DFT-PBEsol predicts that the Va_N (q = 0) defect in CHfMoN [No. 156] (calculated in a cell of 36 atoms) has an average outward relaxation of the first-neighbor shell around the defect of 0.023 Å and a largest atomic shift in the host crystal of 0.030 Å.
PW91 gives Al₈CuMo₂Ni [No. 123] (remark: doubtful: it includes the strain energy of another functional's geometry) a ΔH_mix relative to MoCuAl₄ (I4/mmm) and MoNiAl₄ (I4/mmm) of -15.27 meV per atom.
DFT (r2SCAN) gives Mg2La [I41/amd] a volume per atom of 28.3 Å^3/atom. Experiment gives Mg2La (Fd-3m) a volume of 28.27 Å³/atom (diffraction).
RPBE predicts that a (100) slab of GeIrPd [No. 129] (9.6 Å thick film) has a computed band-gap energy of 0.00 eV.
PBE+D3(BJ) gives the Sb_Cd defect in CdMgO₃Zn [No. 44] (sublattice concentration 1/5) (remark: doubtful: it includes the strain energy of another functional's geometry) a ΔE_sub of 1.54 eV.
DFT-PBE gives a (100) slab of ordered In₀.₆Ga₀.₄Sb [No. 5] (20.1 Å thick film) an ionization energy of 4.62 eV.
DFT-PBE gives a (010) slab of BiSbSe₃ [No. 9] (14.9 Å thick film) (remark: doubtful: it includes the strain energy of another functional's geometry) a surface formation energy of 0.17 J m⁻².
HSE06@PBE gives the (11-20) surface of ferroelectric LiNbO3 [R3c] (10.3 Å film) an ionization energy of 8.14 eV.